Computed values

DFT-PBE predicts that Cs3Bi7Se12 in Cm, #8 (uniaxial [100] strain of +1%) has a calculated minimum vertical band gap of 0.610 eV. rigid-ion Morse (force field) gives SnSiO4 in Cmmm, #65 (+2.4% biaxial strain parallel to (010), zero out-of-plane strain) a strain energy of 24.45 meV/atom and an average in-plane stress (tensile positive) of 15.22 GPa. DFT-PBEsol gives Pd2SiO4 in Fd-3m, #227 a lattice constant a of 8.473 Å, a ρ of 6.659 g cm⁻³ and a nearest-neighbor distance averaged over all atoms of 1.821 Å. DFT-PBE gives Li2GeTeO6 in R3 (-1% biaxial strain in the (0001) plane) an electron effective mass of 0.54 m0. DFT-PBEsol gives NaLaRu2O6 in Amm2 (+3% biaxial strain in the (001) plane, other dimensions held) a magnetic moment of 0.1 μB/atom. PET-MAD-S 1.6+D3(BJ) (machine-learned potential) gives W2Mo2Se7Te in P3m1, #156 a modulus of rigidity (Hill average) of 27.03 GPa, an E_Hill of 66.56 GPa, an elastic stiffness c11 of 165.8 GPa, an elastic stiffness c12 of 30.43 GPa, an elastic stiffness c13 of 7.46 GPa and an elastic stiffness c33 of 39.61 GPa. TPSS predicts that ZrTi3Nb2N6 in P4/mmm, #123 (uniaxial [100] strain of +4.5%) has a density of states within about 0.4 eV of the Fermi energy of 0.458 states/eV per atom. DFT-PBEsol gives a two-dimensional structure of TiTaS2Te2 (ε_biax = -2% in plane) a density of states within about 0.2 eV of the Fermi energy of 0.598 states/eV per atom, a strain energy of 7.711 meV/atom and an avg. in-plane σ2D (tension > 0) of -1.787 N/m. DFT-PBEsol gives CdCl2-type NiCl2 a magnetic moment of 0.7 μB/atom. DFT-PBE gives a two-dimensional structure of Sb2SeTe2 (uniaxially strained by +2% along a shortest lattice vector) an electron effective mass of 0.10 m0. rSCAN predicts that PbCdS2 in P3m1, #156 has a V/N of 30 Å³ per atom. DFT-PBE gives HfMoN2 in P-3m1 (remark: doubtful) a density of states within about 0.2 eV of the Fermi energy of 0.280 states/eV per atom. DFT-PBEsol gives Au4In7Sb in Amm2 (+3% uniaxial strain along [010], other dimensions held) a nearest-neighbor distance averaged over all atoms of 2.852 Å, a d_min(Sb–first shell) of 2.866 Å and a first-shell Sb bond distance (max.) of 2.904 Å. vdW-DF-cx gives CaH12O6Br2 in P321 (+1% uniaxial strain along [0001]) an electron effective mass of 0.40 m0. When unstrained SrTiO3 (Pm-3m) is measured, the smallest direct gap is 3.85 eV (spectroscopic ellipsometry at room temperature). DFT-HSE06 gives cubic SrTiO3 in Pm-3m (+1.6% uniaxial strain along [110], other dimensions held) a calculated minimum vertical band gap of 3.523 eV. DFT (LDA) predicts that Ga7AlP2As6 in R3 (+2.4% biaxial strain in the (0001) plane) has a calculated VBM–CBM gap of 0.0 eV. MACE-MPA-0 (machine-learned potential) gives InSnTe2 in P4/mmm, #123 (biaxially strained by +1% in the (001) plane) (remark: without LO-TO splitting) a highest phonon wavenumber at q = 0 (without LO–TO splitting) of 82 1/cm. PET-OMAD-S+D3(BJ) (machine-learned potential) predicts that Rb5PI2 in P4/mmm has a V/N of 51 Å³ per atom. PET-OMat-S (machine-learned potential) predicts that Zr2TaN3 in P-3m1 has a V/N of 12 Å³ per atom. DFT-r2SCAN gives HfSiC2 in P63mc, #186 a lattice constant a of 3.360 Å, a c of 10.73 Å, a ρ of 7.303 g cm⁻³ and a nearest-neighbor distance averaged over all atoms of 1.947 Å. DFT-PBE predicts that Au2PbPSb in Amm2 (+3% biaxial strain in the (001) plane) has a density of states within about 0.2 eV of the Fermi energy of 0.453 states/eV per atom, a strain energy of 12.98 meV/atom and an average in-plane stress (tensile positive) of 2.353 GPa. TPSS gives Sn2GeSi in Pmm2, #25 (remark: doubtful) a density of states within about 0.2 eV of the Fermi energy of 0.057 states/eV per atom. DFT-PBEsol predicts that Ge2CN4 in Aea2, #41 (remark: doubtful) has a unit-cell edge length b of 14.31 Å and an average Ge-site bond length (4 nearest neighbors) of 1.840 Å. DFT (LDA) gives Au2PdIn in P4/mmm, #123 (biaxially strained by -2% in the (001) plane) a V/N of 17 Å³ per atom. DFT-PBE predicts that Mn2SeTe in P-6m2, #187 (+1% biaxial strain parallel to (11-20), zero out-of-plane strain) has a largest single-site spin moment (m_max) of 3.922 Bohr magnetons, a strain energy of 1.012 meV/atom and an average in-plane stress (tensile positive) of 1.232 GPa. GW (G0W0@PBE) gives half-Heusler ZrPdSn (+1.5% biaxial strain parallel to (111), zero out-of-plane strain) a calculated VBM–CBM gap of 0.6 eV. vdW-DF-cx predicts that AuInSn2 in P-3m1, #164 has an E_form of 0.0 eV/atom. PBE+D3(BJ) gives AlPS4 in I222, #23 a lattice constant a of 5.504 Å, a unit-cell edge length b of 5.641 Å, a c of 9.115 Å, a ρ of 2.185 g cm⁻³ and a nearest-neighbor distance averaged over all atoms of 2.096 Å. rev-vdW-DF2 predicts that AlSb2PTe5 in P3m1, #156 has a V/N of 29 Å³ per atom. PET-OMat-S (machine-learned potential) predicts that Co9Ag2Cu in Pm, #6 has a bulk elastic modulus of 159 GPa. When unstrained CrTe (NiAs type, P63/mmc) is measured, the ordered moment is 2.45 μB (for Cr). DFT-r2SCAN gives NiAs-type CrTe in P63/mmc (-1% uniaxial strain along [11-20]) a density of states within about 0.2 eV of the Fermi energy of 0.364 states/eV per atom, a ⟨vF⟩ of 4.139 10⁵ m/s, a spin polarization P close to the Fermi level of 99.82 %, a largest single-site spin moment (m_max) of 3.850 Bohr magnetons, a strain energy of 0.312 meV/atom and a σ (uniaxial, tension positive) of -0.448 GPa. Experimentally, unstrained SiC (R3m) has a volume of 10.33 Å³/atom (diffraction). PET-MAD-S 1.6 (machine-learned potential) gives SiC in P3m1, #156 (biaxially strained by +2.4% in the (10-10) plane) a V/N of 11 Å³ per atom.